LDA run on NbP (space group Pnma), on the lattice of WP finished: theoretical E_g = 0.00 eV; vs measured: unstrained NbP (I41md): band gap = 0 eV (a metal, no gap)
HSE06 run on Ba2CdSeO6 (space group Fm-3m) finished: theoretical minimum vertical band gap = 1.752 eV
r2SCAN run on NbHf2N2 (space group R3m) finished: electron-phonon resistivity at 300 K = 60.6 μΩ-cm
SevenNet-l3i5 (machine-learned potential) run on Sr2SiO4 (space group I4/mmm) finished: modulus of rigidity (Hill average) = 71.51 GPa, VRH Young's modulus = 181.4 GPa, C11 = 191.0 GPa, C12 = 89.71 GPa, C13 = 95.30 GPa, C33 = 238.3 GPa
HSE06+D3(BJ) run on VWS3Te (space group P3m1) finished: formation enthalpy = -0.81 eV atom⁻¹
r2SCAN run on Sn2HfGeN4 (space group Cm), +2% uniaxial strain along [010] finished: total energy per atom referenced to zero strain = 3.410 meV per atom, uniaxial normal stress (compression negative) = 3.520 GPa
vdW-DF-cx run on ScSe (space group P63mc) finished: V/N = 26.2 Å³ per atom; vs measured: ScSe (Fm-3m): volume = 20.09 Å³/atom (diffraction)
PBEsol run on Al9NbTaW (space group Fmm2) finished: electron-phonon resistivity at 300 K = 59.0 μΩ-cm
PBEsol run on La2GaFeO6 (space group R-3) (remark: not the ground state; without LO-TO splitting) finished: highest phonon wavenumber at q = 0 (without LO–TO splitting) = 676 cm^-1
r2SCAN run on MoW2Nb3 (space group P2/m), +0.75% strain applied along the [001] axis finished: near-Fermi-level density of states (DOS, window half-width ≈ 0.2 eV) = 0.621 states/eV per atom, total energy per atom referenced to zero strain = 0.638 meV per atom, uniaxial normal stress (compression negative) = 1.569 GPa
PBEsol run on TcKRb2O4 (space group I-4), under an applied pressure of 7.5 GPa (remark: doubtful) finished: static ε_r = 7.1
HSE06 run on ordered CaMgSe1.5S0.5 (space group Amm2) finished: average distance between Se and its 5 nearest neighbours = 2.822 Å
PBEsol run on Mg4SSe2Te (space group P-4m2), +1.6% uniaxial strain along [110] finished: static ε_r = 7.5
PBEsol run on ordered Cd0.75Hg0.25Se (space group P-43m) finished: V/N = 28.3 Å³ per atom
rVV10 run on W5Nb (space group P-1) finished: near-Fermi-level density of states (DOS, window half-width ≈ 0.4 eV) = 0.409 states/eV per atom
r2SCAN+rVV10 run on Cu2CdGeS2Se2 (space group Fmm2) (remark: doubtful: it includes the strain energy of another functional's geometry) finished: formation enthalpy = -0.47 eV atom⁻¹